Calculations on HgI2Br in P1 with r2SCAN+D3(BJ) yield an average volume per atom of 38 Å³ per atom.
As measured, GeP (C2/m) has a volume of 20.75 Å³/atom (90 K, diffraction). With r2SCAN, we obtain for tetragonal GeP an average volume per atom of 18 Å³ per atom.